Calculated properties

According to rev-vdW-DF2, rhombohedral PbSnI6 (R3) (-2.4% uniaxial strain along [11-20], other dimensions held) has a calculated minimum direct band gap of 0.594 eV.
According to DFT (PBE), monoclinic MgZnO2 (Cm) (+3% uniaxial strain along [010]) has a calculated minimum direct band gap of 1.773 eV. Experimentally, MgZnO2 (alloy, P63mc) has a band gap of 4.5 eV (film).
At the DFT (PBE) level, GaInN2 (P3m1) shows a calculated minimum direct band gap of 0.497 eV. In experiments on In0.5Ga0.5N (alloy, wurtzite, P63mc), the band gap is 1.75 eV (film, 295 K, optical absorption).
At the DFT (PBE) level, a 2D sheet of Bi2Te3 (+2% biaxial strain in its plane) shows a calculated minimum direct band gap of 1.121 eV.
According to LDA+SOC, zinc-blende ScN (F-43m) has a calculated minimum direct band gap of 2.290 eV. Measurements on ScN (rock-salt, Fm-3m) find a smallest direct gap of 2.1 eV.
According to PBE0@PBE, SrCaHf2O6 (Pmm2) has a calculated minimum direct band gap of 6.474 eV.
According to PBE0, cubic Cs2TaNbO6 (Fm-3m) has a calculated minimum direct band gap of 3.414 eV.
According to DFT (r2SCAN), trigonal ScInGa2O6 (P-3m1) has a calculated minimum direct band gap of 2.927 eV.
According to rev-vdW-DF2, rhombohedral GeBi2Te4 (R-3m) (at 3 GPa) has a calculated minimum direct band gap of 0.387 eV. When GeBi2Te4 (R-3m) at ambient pressure is measured, the band gap is 0.23 eV.
According to HSE06@PBE, NaLiS2 (P3m1) has a calculated minimum direct band gap of 2.256 eV.
According to DFT (PBEsol), tetragonal CsKBrI (P4mm) (+2% biaxial strain in the (100) plane, other dimensions held) has a calculated minimum direct band gap of 3.895 eV.
At the r2SCAN+D3(BJ) level, BiSbTe3 (R3m) shows a calculated minimum direct band gap of 0.479 eV.
According to DFT (PBEsol), a 2D sheet of NiPtO4 (+4% biaxial strain in its plane) has a calculated minimum direct band gap of 0.598 eV.
According to DFT (r2SCAN), rhombohedral LuGa2AlS6 (R3) (+3% biaxial strain in the (0001) plane) has a calculated minimum direct band gap of 1.490 eV.
At the HSE06@PBE level, monoclinic SnGe2O6 (C2) (+1.2% biaxial strain in the (001) plane) shows a calculated minimum direct band gap of 4.578 eV.
According to AM05, orthorhombic SnSiO4 (Cmmm) (on the lattice of TiSiO4) has a calculated minimum direct band gap of 2.713 eV.